DFT-PBE run on HfZrV₂Si₄ [Pmm2, No. 25], 10 GPa finished: mean density of states in a window of roughly ±0.2 eV centred on E_F = 0.484 states/eV per atom
PET-OMAD-S (machine-learned potential) run on rock-salt InP [Fm-3m, No. 225] finished: formation energy from the elements = -0.02 eV per atom [expt.: InP (F-43m): formation enthalpy = -88.7 kJ/mol (298 K)]
DFT-PBE run on cubic SrTiO₃ [Pm-3m, No. 221], Pmmm initial structure finished: formation energy from the elements = -3.15 eV per atom [expt.: formation enthalpy = -398.9 kcal/mol]
DFT-PBEsol run on Si₆C₅Ge [Cm, No. 8], 12 GPa finished: mean density of states in a window of roughly ±0.4 eV centred on E_F = 0.090 states/eV per atom
DFT-HSE06 run on WSeTe, sheet (remark: doubtful) finished: conduction band minimum below the vacuum level = 3.70 eV
DFT-PBE run on HfNbTi₂O₈ [Pmmm, No. 47], ε_biax = +1% in the (100) plane finished: a-axis length = 3.054 Å, unit-cell edge length b = 6.745 Å, length of lattice vector c = 6.845 Å, density = 5.831 g cm⁻³, mean nearest-neighbour (NN) spacing = 2.022 Å, shortest Hf–neighbor distance in the first coordination shell = 2.054 Å
DFT-PBE run on rhombohedral BaTiO₃ [R3m, No. 160], ε_[0001] = +2%, uniaxial finished: total energy per atom referenced to zero strain = 2.783 meV atom⁻¹, uniaxial tensile stress (negative in compression) = 3.489 GPa
DFT (LDA) run on InScZnO4 [R3m] finished: min. optical phonon freq. at Γ (imag. as negative) = 81.12 cm^-1, relative permittivity ε_r (electronic contribution, averaged over directions) = 4.586, zero-frequency electronic refractive index (directional average) = 2.142
DFT-PBEsol run on ZrPbPBr, free-standing 2D crystal finished: mean density of states in a window of roughly ±0.2 eV centred on E_F = 0.394 states/eV per atom
DFT-r2SCAN run on antifluorite Mg₂Pb, ε_biax = +1.5% in the (001) plane finished: V/N = 27.0 Å3/atom [expt.: unstrained Mg2Pb (Fm-3m): volume = 26.38 Å³/atom (293 K, diffraction)]
DFT (LDA) run on K₃Bi [Fm-3m, No. 225], 2 GPa finished: electron effective mass = 0.09 m_e
SevenNet-0 (machine-learned potential) run on Fe₂CoNi₅ [Pmmm, No. 47], ε_biax = -1.6% in the (100) plane finished: total energy per atom referenced to zero strain = 2.759 meV atom⁻¹, average in-plane normal stress (+ tensile, − compressive) = -2.415 GPa